rigid-ion Morse (force field) gives Li8TiO6 in P6_3cm a stiffness matrix element C44 of 41.49 GPa, an isotropic Poisson ratio (VRH) of 0.338, a vL (polycrystal) of 8.240 km/s, a transverse sound velocity vt of the polycrystalline aggregate of 4.081 km/s and a θD from elastic constants of 637.9 K.
PET-OMat-S (machine-learned potential) predicts that wurtzite InSb in P6_3mc has a stiffness matrix element C44 of 16.31 GPa, an isotropic Poisson ratio (VRH) of 0.293, a Vickers hardness (empirical model) of 2.906 GPa, a vL (polycrystal) of 3.494 km/s, a transverse sound velocity vt of the polycrystalline aggregate of 1.892 km/s and a θD from elastic constants of 189.4 K. Experimentally, InSb (F-43m) has a Poisson's ratio of 0.298 (isotropic average of measured elastic constants), a microindentation hardness of 225 kgf/mm², a longitudinal speed of sound of 3.4 km/s, a transverse speed of sound of 1.91 km/s (293 K) and a Debye temperature of 203 K (referred to 0 K).
SevenNet-l3i5 (machine-learned potential) gives CsBiZr2O6 in P4/mmm a stiffness matrix element C44 of 50.95 GPa.
PET-OMAD-S (machine-learned potential) predicts that TiGaAl in I4_1md has a stiffness matrix element C44 of 69.57 GPa.
optB88-vdW predicts that Ag has a stiffness matrix element C44 of 40.24 GPa, an isotropic Poisson ratio (VRH) of 0.368, a vL (polycrystal) of 3.553 km/s, a transverse sound velocity vt of the polycrystalline aggregate of 1.622 km/s and a θD from elastic constants of 207.7 K. Measurements on it find a C44 of 43.7 GPa (single crystal, 293 K, isothermal), a Poisson's ratio of 0.367 (isotropic), a longitudinal speed of sound of 3704 m/s (isotropic, derived from tabulated elastic moduli), a transverse speed of sound of 1.59 km/s (293 K, isotropic solid) and a Debye temperature of 215 K (fcc).
GFN1-xTB (tight binding) predicts that Ga4P2AsSb in R3m has a stiffness matrix element C44 of 23.89 GPa, an isotropic Poisson ratio (VRH) of 0.329, a Vickers hardness (empirical model) of 3.609 GPa, a vL (polycrystal) of 4.524 km/s, a transverse sound velocity vt of the polycrystalline aggregate of 2.284 km/s and a θD from elastic constants of 263.1 K.
PET-OMat-S (machine-learned potential) predicts that Ta3Nb4N7 in I4/mmm (I4/mmm order with 57% unlike pairs) has a stiffness matrix element C44 of 54.59 GPa.
MACE-MPA-0+D3(BJ) (machine-learned potential) predicts that ScInO3 in R3c has a stiffness matrix element C44 of 74.11 GPa, an isotropic Poisson ratio (VRH) of 0.311, a vL (polycrystal) of 6.929 km/s, a transverse sound velocity vt of the polycrystalline aggregate of 3.628 km/s and a θD from elastic constants of 522.1 K.